Simulation summary

LiAg2Cd (Fm-3m), (110) surface, 6.9 Å film by PBE+D3(BJ) -> E_vac − EF 3.95 eV
delafossite PdCoO₂, (101̄0) slab, 6.6 Å film by PW91 -> E_vac − EF 4.82 eV [experiment: PdCoO2 (R-3m): work function 7.8 eV (single crystal, (0001) face, scanning tunnelling microscopy)]
intermetallic Ta₂Co (I4/mcm, #140), (1 0 1) slab, 9.7 Å film by r2SCAN meta-GGA -> E_vac − EF 4.32 eV
intermetallic RuRh₂CoAl₄ (P4mm, #99), (1 1 0) slab, 6.2 Å film by r2SCAN meta-GGA -> E_vac − EF 4.78 eV
intermetallic NiW (P4/mmm, #123), (1 1 0) slab, 5.6 Å film by DFT (PBEsol) -> E_vac − EF 4.46 eV
hafnium mononitride (P6₃/mmc, #194), (101̄0) slab, 8.1 Å film by DFT (PBEsol) -> E_vac − EF 3.79 eV [experiment: HfN (Fm-3m): work function 3.7 eV]
SnGeSb₂Te₅ (Cm, #8), (0 1 0) slab, 9.2 Å film by r2SCAN meta-GGA -> E_vac − EF 4.66 eV
tin copper oxide (SnCuO₂) (P4mm, #99), two-dimensional crystal, 1 layer by PBE+D3(BJ) -> E_vac − EF 5.09 eV
rhombohedral Bi (R-3m), (10-11) surface, 15.1 Å film by BLYP -> E_vac − EF 4.08 eV [experiment: Bi (rhombohedral, R-3m): work function 4.34 eV]
CaF2-type nickel disilicide, (1 1 0) slab, 7.6 Å film by r2SCAN meta-GGA -> E_vac − EF 4.61 eV [experiment: NiSi2 (Fm-3m): work function 5.03 eV]
yttrium scandium indium nitride (Y₂Sc₂InN₅) (C2/m, #12), (1 0 0) slab, 9.6 Å film by DFT (PBE) -> E_vac − EF 3.08 eV
face-centered cubic palladium, (1 1 0) slab, 5.5 Å film by DFT-LDA -> E_vac − EF 5.29 eV [experiment: work function 5.13 eV ((110) face, Experiment quoted from Yagi et al.)]
intermetallic Mg₄Ni₃ (C2/m, #12), (0 0 1) slab, 16.0 Å film by r2SCAN meta-GGA -> E_vac − EF 3.82 eV
MnP-type nickel monosilicide (Pnma, #62), (0 0 1) slab, 13.8 Å film by r2SCAN meta-GGA -> E_vac − EF 4.51 eV [experiment: NiSi (Pnma): work function 4.84 eV]
intermetallic SrLa (P6̄m2, #187), (112̄0) slab, 7.7 Å film by optB88-vdW -> E_vac − EF 1.50 eV
dhcp Al (P63/mmc), (0001) surface, 6.9 Å film by DFT (PBE) -> E_vac − EF 3.72 eV [experiment: Al (fcc, Fm-3m): work function 4.08 eV]
scandium indium nitride (ScInN₂) (P4/mmm, #123), (1 1 0) slab, 6.8 Å film by revPBE -> E_vac − EF 3.56 eV
TiMo (Cmmm), (100) surface, 4.7 Å film by DFT (PBEsol) -> E_vac − EF 3.61 eV
titanium nickel silicide (TiNiSi₂) (Pmn2₁, #31), (1 0 0) slab, 7.6 Å film by DFT (PBEsol) -> E_vac − EF 4.37 eV
MgBC (P6̄m2, #187), (112̄0) slab, 7.1 Å film by DFT (PBE) -> E_vac − EF 3.35 eV
intermetallic MgLa₆In (Cm, #8), (0 1 0) slab, 5.6 Å film by DFT (PBE) -> E_vac − EF 2.87 eV
2H-TaS2 (P63/mmc), sheet, 3 layers by PBE+D3(BJ) -> E_vac − EF 5.93 eV [experiment: TaS2 (P63/mmc): work function 5.6 eV]
bcc elemental iron (Im3̄m, #229), (1 1 0) slab, 7.9 Å film by DFT (PBEsol) -> E_vac − EF 4.96 eV [experiment: work function 5 eV (single crystal, (110) face)]
niobium(IV) carbide (F4̄3m, #216), (1 1 0) slab, 8.5 Å film by DFT (PBEsol) -> E_vac − EF 4.00 eV [experiment: NbC (Fm-3m): work function 4.02 eV (298 K)]